According to r2SCAN+rVV10, dry ice (CO2) has a ν (Hill average) of 0.305. Measurements on it find a Poisson's ratio of 0.26 (80 K).

At the HSE06 hybrid DFT level, SrTlF3 (Pm-3m, cubic) (remark: doubtful: two programs disagree under PBEsol) shows an atomic volume of 21 Å^3/atom.

At the r2SCAN meta-GGA level, tetragonal MgF2 (under biaxial strain of -3% in the (001) plane, other dimensions fixed) (remark: without LO-TO splitting) shows an ω_max(Γ) of 584 1/cm. When unstrained MgF2 (rutile, P42/mnm) is measured, the highest zone-centre phonon is 511.2 cm⁻¹ (single crystal, 300 K, Raman spectroscopy).

According to r2SCAN+SOC, Zn4ScHf (P63mc, hexagonal) has an atomic volume of 16 Å^3/atom.

At the r2SCAN meta-GGA level, U2Zr (P6/mmm) shows an atomic volume of 21 Å^3/atom.

According to r2SCAN meta-GGA, LaYSbBi (R3m, rhombohedral) has a D(E) averaged from about 0.2 eV below to about 0.2 eV above E_F of 0.106 states/eV per atom, a Voigt–Reuss–Hill shear modulus of 33.69 GPa, a Hill-averaged Young's modulus of 84.36 GPa, a second-order elastic constant C11 of 99.40 GPa, a second-order elastic constant C12 of 29.69 GPa and a second-order elastic constant C13 of 41.21 GPa.

According to HSE06+D3, C16H8N2 (P-1, triclinic) has an atomic volume of 11 Å^3/atom. Experiment gives C16H8N2 (P-1) a volume of 10.40 Å³/atom (293 K, diffraction).

At the DFT (PBEsol) level, Fe3Ta2Zr (P4/mmm, tetragonal) shows a second-order elastic constant C13 of 156.2 GPa, a second-order elastic constant C33 of 284.0 GPa, a second-order elastic constant C44 of 55.94 GPa, a largest atomic spin magnetic moment of 0.888 μ_B, a ν (Hill average) of 0.358 and an isotropic aggregate V_P of 4.959 km s⁻¹.

At the HSE06 hybrid DFT level, GaBN2 (R3m, rhombohedral) shows a lowest zone-center optical phonon frequency (negative if imaginary) of 272.6 1/cm.

At the r2SCAN meta-GGA level, V3Ga (Pm-3n) (on the lattice of Mo3Ga) shows an average nearest-neighbor distance ⟨d_NN⟩ of 2.546 Å and a mean bond length between the V site and its 14 nearest neighbours of 2.874 Å.

At the r2SCAN-L level, InAu2Sc3 (P4/mmm, tetragonal) shows an atomic volume of 21 Å^3/atom.

According to DFT (PBEsol), In5Zn (Cmmm, orthorhombic) has a D(E) averaged from about 0.2 eV below to about 0.2 eV above E_F of 0.415 states/eV per atom.